| crystal | space group | case | method | remark | result | observed |
|---|---|---|---|---|---|---|
| Mo2Zn3O9 | #11 | Be at the Zn position (Be_Zn) (site 3 of 3), sublattice concentration 1/6 | PBE0 | - | calculated maximum gap around the Fermi energy 5.667 eV; calculated energy gap between occupied and unoccupied states 5.667 eV | - |
| ordered GaTe0.5Se0.125S0.375 | #6 | Br at the Te position (Br_Te) (site 4 of 4), sublattice concentration 1/8 | rev-vdW-DF2 | doubtful | calculated maximum gap around the Fermi energy 0.462 eV | - |
| β-HgS | #216 | - | CAM-B3LYP | - | calculated maximum gap around the Fermi energy 2.780 eV; calculated energy gap between occupied and unoccupied states 2.780 eV | HgS (F-43m): optical gap 0.54 eV (film, absorption edge from transmission and reflection) |
| NbAg3S2Se2 | #35 | Sb at the Nb position (Sb_Nb), sublattice concentration 1/4 | HSE | - | calculated maximum gap around the Fermi energy 2.147 eV; calculated energy gap between occupied and unoccupied states 2.147 eV | - |
| Na3Ca2TaO6 | Fddd | neutral Cu interstitial, 24-atom cell | GGA-PBEsol | - | calculated maximum gap around the Fermi energy 3.244 eV; calculated energy gap between occupied and unoccupied states 0.000 eV | - |
| AlIn5P2As4 | #8 | - | HSE | - | calculated maximum gap around the Fermi energy 0.993 eV; calculated energy gap between occupied and unoccupied states 0.993 eV | - |
| AuScBaTe3 | #63 | Se at the Te position (Se_Te) (3-fold site), sublattice concentration 1/18 | HSE | - | calculated maximum gap around the Fermi energy 0.947 eV; calculated energy gap between occupied and unoccupied states 0.947 eV | - |
| Ag3RbS2 | #12 | - | HSE | - | calculated maximum gap around the Fermi energy 1.170 eV; calculated energy gap between occupied and unoccupied states 1.170 eV | - |
| AlGa2Sb3 | #186 | - | r²SCAN | - | calculated maximum gap around the Fermi energy 0.589 eV; calculated energy gap between occupied and unoccupied states 0.589 eV | - |
| Zn2HgSeTe2 | #6 | Cd at the Zn position (Cd_Zn) (site 4 of 4), 25% Cd doping | r2SCANh | - | calculated maximum gap around the Fermi energy 0.966 eV; calculated energy gap between occupied and unoccupied states 0.966 eV | - |
| Pt2RbS3 | #166 | Co at the Pt position (Co_Pt) (6-fold site), sublattice concentration 1/8 | HSE | - | calculated maximum gap around the Fermi energy 1.791 eV; calculated energy gap between occupied and unoccupied states 0.000 eV | - |
| α-VLi7N4 | - | neutral antisite N on the Li sublattice (N_Li) (next to 4 Li, 4 N and 2 V), supercell of 48 atoms | HSE | doubtful | calculated maximum gap around the Fermi energy 1.809 eV | - |